Calculated properties

CdZnS₂ [P3m1, no. 156] (under uniaxial strain of +1.5% in the [11̄00] direction, other dimensions fixed) was studied in WC, where its calculated band-gap energy equals 1.1 eV.

Within SevenNet-l3i5 (machine-learned potential), Hf₂ZrSiO₈ [P4̄m2, no. 115] is found to have an enthalpy of formation of -3.0 eV atom⁻¹.

Within HSEsol, Pb₂HfTiO₆ [P4/mmm, no. 123] is found to have a calculated band-gap energy of 2.8 eV.

Within PW91, α-quartz SiO₂ (under biaxial strain of +1.2% in the (0001) plane) is found to have an E_strain of 0.939 meV atom⁻¹ and a mean biaxial stress (tension positive) of 0.901 GPa.

Within PBE0@PBE, a two-dimensional structure of MoS₂ (uniaxial strain εxx = -0.5%, x ∥ shortest lattice vector) is found to have an IP of 6.5 eV.

V2InC [P63/mmc] (+3% biaxial strain in the (0001) plane, other dimensions held) was studied in SevenNet-l3i5 (machine-learned potential), where its E_strain equals 25.15 meV atom⁻¹ and its mean biaxial stress (tension positive) equals 9.252 GPa.

Within DFT-PBEsol, YAlO₃ [Imma, no. 74] (+1.5% uniaxial strain parallel to [001]) (remark: without LO-TO splitting) is found to have a highest phonon wavenumber at q = 0 (without LO–TO splitting) of 750 cm^-1.

Pd₂Si [Fm3̄m, no. 225] (under biaxial strain of +0.5% in the (001) plane) was studied in BLYP (remark: without LO-TO splitting), where its highest phonon wavenumber at q = 0 (without LO–TO splitting) equals 262 cm^-1.

Within PET-MAD-S 1.6+D3(BJ) (machine-learned potential), BeBr₂ [Ibam, no. 72] (-3% uniaxial strain parallel to [001]) is found to have a cell volume per atom of 26 Å3/atom. Experiment gives unstrained BeBr2 (Ibam) a volume of 26.77 Å³/atom (diffraction).

Within MACE-MPA-0 (machine-learned potential), GaAlNAs [P3m1, no. 156] (remark: without LO-TO splitting) is found to have a highest phonon wavenumber at q = 0 (without LO–TO splitting) of 475 cm^-1.

RuPd₂NiSi₄ [Pm, no. 6] (-2.4% uniaxial strain parallel to [100]) was studied in DFT-PBEsol, where its lattice parameter along the a axis equals 5.463 angstrom, its lattice constant b equals 3.179 angstrom, its c-axis lattice parameter equals 6.191 angstrom, its ρ equals 7.489 g/cm3, its mean nearest-neighbour (NN) spacing equals 2.365 angstrom and its shortest center-to-vertex distance in the Ni coordination polyhedron equals 2.325 angstrom.

AsSb [Cmc2₁, no. 36] was studied in DFT-r2SCAN (remark: doubtful), where its density of electronic states g(E) within roughly 0.2 eV on either side of the Fermi level equals 0.068 states/eV per atom.

Li₄H₄SeSO₁₀ [P1, no. 1] (-0.5% uniaxial strain parallel to [100]) was studied in DFT-PBEsol, where its E_strain equals 0.109 meV atom⁻¹ and its uniaxial stress (+ tensile, − compressive) equals -0.213 GPa.

Within r²SCAN+D3(BJ), ZnGa₂S₄ [R3̄m, no. 166] is found to have an energy difference ΔE with respect to the I4̄ phase of 84.88 meV atom⁻¹.

Within HSE06@PBE, BaSe₃ [P4̄2₁m, no. 113] is found to have a calculated band-gap energy of 1.8 eV. Experiment gives it a band gap of 1.6 eV (powder, optical absorption edge).

spinel Co₂SiO₄ (+3% biaxial strain in (001), no Poisson relaxation) was studied in DFT (LDA) (remark: doubtful: the average over energy may be far from the value at the Fermi level itself, and can even change the other way), where its density of electronic states g(E) within roughly 0.4 eV on either side of the Fermi level equals 0.617 states/eV per atom.

Within DFT-PBEsol, MgZnBiI [P3m1, no. 156] is found to have an enthalpy of formation of -0.2 eV atom⁻¹.

Within PET-OMAD-S (machine-learned potential), Hf₄AlN₃ [P6₃/mmc, no. 194] (remark: without LO-TO splitting) is found to have a highest phonon wavenumber at q = 0 (without LO–TO splitting) of 558 cm^-1.

Within PBE+U, Rb₄Mn₃CuF₁₂ [Amm2, no. 38] is found to have a cell volume per atom of 16 Å3/atom.

CoNi₃Cu₈ [Pm3̄m, no. 221] was studied in DFT-r2SCAN, where its density of electronic states g(E) within roughly 0.4 eV on either side of the Fermi level equals 0.581 states/eV per atom, its spin polarization around the Fermi energy equals -7.14 % and its largest local spin magnetic moment μ_spin equals 1.950 μB.

Within rev-vdW-DF2, ScNbN2Cl2 [P-6m2] is found to have a density of electronic states g(E) within roughly 0.2 eV on either side of the Fermi level of 0.733 states/eV per atom, a Hill-averaged shear modulus GH of 27.20 GPa, an E_VRH of 70.46 GPa, a second-order elastic constant C11 of 188.5 GPa, a second-order elastic constant C12 of 100.7 GPa and a second-order elastic constant C13 of 20.24 GPa.

Within DFT-r2SCAN, Y6InAlN8 [P-42m] is found to have an average electron effective mass of 0.29 m0.

Mo₄SSe₇ [Pm, no. 6] was studied in GFN1-xTB (tight binding) (remark: doubtful: it relaxed to a cell whose proportions differ from the given one's by over 8%), where its average electron effective mass equals 1.01 m0.

Y₂LuScO₆ [P3m1, no. 156] (under biaxial strain of +1.5% in the (0001) plane) was studied in SevenNet-0 (machine-learned potential), where its cell volume per atom equals 13 Å3/atom.

Within PET-OMat-S (machine-learned potential), B6N5P [R3] is found to have a softest optical mode frequency at q = 0 (negative if unstable) of 368.8 cm^-1.

Within DFT-r2SCAN, La2CoSnO6 [Fm-3m] (at 10 GPa) is found to have a density of electronic states g(E) within roughly 0.2 eV on either side of the Fermi level of 0.574 states/eV per atom, a spin polarization around the Fermi energy of -82.83 % and a largest local spin magnetic moment μ_spin of 2.412 μB.

w-AlN was studied in DFT-PBE, where its calculated lowest direct bandgap equals 4.357 eV. In the lab, it shows a band gap of 6.02 eV.

Within SCAN, HfTiO4 [P21/m] (-2.4% biaxial strain in the (010) plane) is found to have a calculated band-gap energy of 3.6 eV. Experimentally, HfTiO4 (orthorhombic, Pbcn) has an optical gap of 3.42 eV (film, as deposited, indirect allowed transition, XPS Hf:Ti 0.48:0.52, optical absorption).

wurtzite GaN [P6₃mc, no. 186] was studied in SCAN, where its cell volume per atom equals 11 Å3/atom. Experimentally, it has a volume of 11.52 Å³/atom (diffraction).

AgSbOSe [P3m1, no. 156] was studied in DFT-PBEsol, where its density of electronic states g(E) within roughly 0.4 eV on either side of the Fermi level equals 0.349 states/eV per atom.

MgFeO2 [C2/m] was studied in DFT-r2SCAN (remark: not the ground state), where its cell volume per atom equals 10 Å3/atom.

A7 Sb (pressure: 8 GPa) was studied in DFT-r2SCAN, where its Fermi-surface average of vF equals 7.110 10⁵ m/s.